compound & space group & system & theory & remark & result & experiment \\
\hline
Ba$_{7}$O$_{6}$ & #139 & - & optB86b-vdW & - & heat of formation -2.51 eV per atom & - \\
La$_{2}$BeSiO$_{6}$ & #225 & - & r²SCAN & - & V/N 10.2 Å³/atom & - \\
Pt$_{4}$AsS$_{7}$ & #10 & - & HSE06 & - & calculated direct gap E$_{g}$^dir 1.47 eV & - \\
GaGe$_{2}$Si$_{4}$As & #121 & temperature: 300 & Boltzmann equation in r2SCAN & - & r2SCAN direction-averaged lattice thermal conductivity κ$_{L}$ at room temperature 89.0 W/m-K; minimum over directions of the lattice thermal conductivity κ$_{l}$ at room temperature from r2SCAN Boltzmann transport 80.39 W/m-K; ratio of maximum to minimum directional lattice thermal conductivity at room temperature from the Boltzmann transport equation with the r2SCAN functional 1.16; ⟨Γ/ω⟩ (phonon BTE, r2SCAN, 300 K) 0.20 %; relative coherence contribution to the lattice thermal conductivity at room temperature (BTE, r2SCAN) 0.28 % & - \\
MoRu$_{3}$B$_{8}$ & #25 & - & r²SCAN & - & magnetic moment 0.00 μB per atom & - \\
Y5Ni2Rh3 & R-3m & (10-11) surface & r²SCAN & - & surface energy 1.37 J/m² & - \\
KGeTaO5 & Pna21 & - & at 0 K, r2SCAN & - & maximum clamped Pockels coefficient r^S 11.45 pm/V; clamped (n³r)_max 74.1 pm/V; max. n³r^S/ε (ε parallel to the field) 2.98 pm/V & - \\
BiSnSe$_{3}$ & #11 & - & PBEsol & - & logarithmic average phonon frequency ω$_{log}$ 6.8 meV; λ$_{L}$ (clean limit) 121 nm; superconducting coherence length in the clean limit 115 nm; superconducting gap variation over the Fermi surface 26 %; λ⟨ω²⟩ 63 meV² & - \\
NaAuGa2Te4 & I-4 & - & r2SCAN+rVV10 & - & heat of formation -0.41 eV per atom & - \\
GdCuO2 & R-3m & - & r²SCAN & - & max. atomic moment 6.86 Bohr magnetons; magnetization 0.00 T; energetic preference for ferromagnetism over the lowest-lying alternative ordering -4 meV per magnetic atom & - \\
perovskite sodium metaantimonate & #62 & temperature: 300, bands: hse06, carriers: electrons, doping: 19 & derived from HSE06 and from r2SCAN's bands fitted to HSE06's (with spin-orbit coupling) & - & calculated band gap including spin-orbit coupling 3.02 eV & NaSbO3 (ilmenite, R-3): band gap 3.6 eV \\
Mg$_{3}$NbN$_{3}$F & #160 & - & r²SCAN & - & calculated E$_{g}$ 0.00 eV & - \\
Ti2SiN & P63/mmc & - & PBEsol & - & intrinsic resistivity at 300 K 11.9 uOhm cm & - \\
YAgS2 & P3m1 & carriers: holes & PBEsol, with the gap widened to HSE06's & - & ε$_{∞}$ (scissor-corrected to the HSE06 gap) 6.0; total (electronic + ionic) dielectric constant with the gap shifted to that of HSE06 15.2 & - \\
Ga2Sn2O7 & I4/m & - & r²SCAN & - & V/N 12.2 Å³/atom & - \\
Sc$_{2}$Si$_{4}$O$_{11}$ & #15 & - & r2SCAN, of the electrons alone, at long wavelengths & - & n$_{max}$ − n$_{min}$ 0.055; refractive index 1.762 & - \\
BaCo(SO4)2 & P4/ncc & - & r2SCAN+U & the magnetic order is undecided & magnetic moment 0.00 μB per atom & - \\
Si$_{4}$TeS$_{2}$ & #31 & - & r2SCAN+rVV10 & - & V/N 23.7 Å³/atom & - \\
ScCuAu & Cmcm & - & r²SCAN & - & electrical resistivity of a square nanowire 8 nm wide at room temperature (r2SCAN) 19.9 uOhm cm & - \\
LuAgV$_{2}$Te$_{4}$ & #11 & temperature: 300 & r²SCAN & without scattering by spins & phonon thermal conductivity κ$_{ph}$ in the direction where it is highest, from the Boltzmann equation with r2SCAN at room temperature 1.08 W/m-K; directionally averaged lattice thermal conductivity κ$_{l}$ at room temperature for a monoisotopic composition (Peierls–Boltzmann equation, r2SCAN) 0.85 W/m-K; lattice thermal conductivity along the a axis at room temperature from the Boltzmann transport equation with r2SCAN 0.87 W/m-K; lattice thermal conductivity along the b axis at room temperature (BTE, r2SCAN) 1.08 W/m-K; κ$_{L}$ along c at room temperature (r2SCAN-BTE) 0.59 W/m-K & - \\
calcium dicarbide & #205 & - & r²SCAN & - & V/N 16.5 Å³/atom & CaC2 (P-1): volume 16.32 Å³/atom (diffraction) \\
Cu$_{2}$TiTe$_{3}$ & #59 & - & r2SCANh & - & calculated direct gap E$_{g}$^dir 1.16 eV; crystallographic density D$_{x}$ 5.64 g/cm3; E$_{hull}$ (compound itself excluded from the hull) 29 meV per atom & - \\
RuBO$_{3}$ & #167 & temperature: 300, mass of: Ru, mass: 69.7 & Boltzmann equation in the hybrid HSE06, with Ru's mass set to 69.7 & without scattering by spins & ⟨κ$_{l}$⟩ (300 K, BTE, HSE06, one element assigned a different mass) 55.85 W/m-K; largest eigenvalue of the κ$_{l}$ tensor at room temperature (Peierls–Boltzmann equation, HSE06, mass of one species rescaled) 57.53 W/m-K; lattice thermal conductivity along the least conductive direction at room temperature (BTE, HSE06, atomic mass of one element changed) 52.50 W/m-K; κ$_{L}$,max/κ$_{L}$,min at room temperature (HSE06 phonon BTE, mass of one element altered) 1.10; average κ$_{L}$ without isotope scattering at room temperature (HSE06 BTE, one element's mass modified) 58.40 W/m-K; lattice thermal conductivity along the a axis at room temperature from the Boltzmann transport equation using HSE06, with the mass of one element altered 57.53 W/m-K & - \\
cadmium(II) telluride & #136 & - & r2SCAN+rVV10 & - & V/N 36.4 Å³/atom & CdTe (F-43m): volume 34.01 Å³/atom (diffraction) \\
B$_{3}$N$_{3}$H$_{6}$ & #96 & - & r2SCAN+rVV10 & - & calculated E$_{g}$ 5.37 eV & - \\
Re$_{3}$B(01$\bar{1}$2) & #167 & - & r²SCAN & - & surface energy 2.36 J/m² & - \\
CaO2 & C2/c & - & r2SCAN+rVV10 & - & magnetic moment 0.00 μB per atom & - \\
ScAl$_{3}$N$_{4}$ & #156 & temperature: 300, grain: 20 & Boltzmann equation in the hybrid HSE06 & - & average lattice thermal conductivity at room temperature from the Boltzmann transport equation (HSE06) 79.35 W/m-K; lowest principal lattice thermal conductivity (LTC) at room temperature from an HSE06 phonon BTE calculation 45.74 W/m-K; κ$_{L}$ anisotropy (max/min) at room temperature from the HSE06 phonon BTE 2.10; HSE06 mean relative line width of the phonon modes at room temperature from the Peierls-Boltzmann equation 0.30 %; coherence (tunnelling) conductivity normalised to total κ$_{L}$ at room temperature (HSE06 + BTE) 0.00 %; HSE06 mean lattice thermal conductivity κ$_{lat}$ at room temperature including boundary scattering in 20 nm grains 19.6 W/m-K & - \\
Ho$_{5}$CuBi$_{3}$ & #193 & wavelength: 633, thickness: 10 & r2SCAN, from the optical spectrum & - & conduction-electron plasma energy 2.24 eV & - \\
CsTlAg2I4 & P4/mcc & element: Ag & r2SCAN+rVV10 & - & vdW-corrected r2SCAN ω$_{min}$ over optical modes at Γ and cell-doubling modes 19 cm^-1 & - \\
CaLaSiI3 & P-3m1 & - & r²SCAN & - & crystallographic density D$_{x}$ 4.44 g/cm3; E$_{hull}$ (compound itself excluded from the hull) 12 meV per atom; cohesive energy E$_{c}$ 3.97 eV per atom; density of states at the Fermi energy 0.17 per eV per atom & - \\
CdSiAs2 & I-42d & temperature: 300, grain: 50 & Boltzmann equation in PET-MAD, on a structure that the potential relaxed and DFT didn't & - & average phonon thermal conductivity at room temperature from Boltzmann transport with an ML potential 8.54 W/m-K; lattice thermal conductivity along the most conductive direction at room temperature from the Boltzmann transport equation with a machine-learned potential 8.72 W/m-K; LTC in the most thermally resistive direction at room temperature from the phonon Boltzmann equation with MLIP force constants 8.17 W/m-K; κ$_{ph}$ anisotropy ratio (max/min, 300 K, MLFF + BTE) 1.07; isotopically pure mean κ$_{L}$ at room temperature (MLIP, BTE) 8.67 W/m-K; avg. phonon linewidth/frequency (300 K, BTE, ML potential) 0.90 % & - \\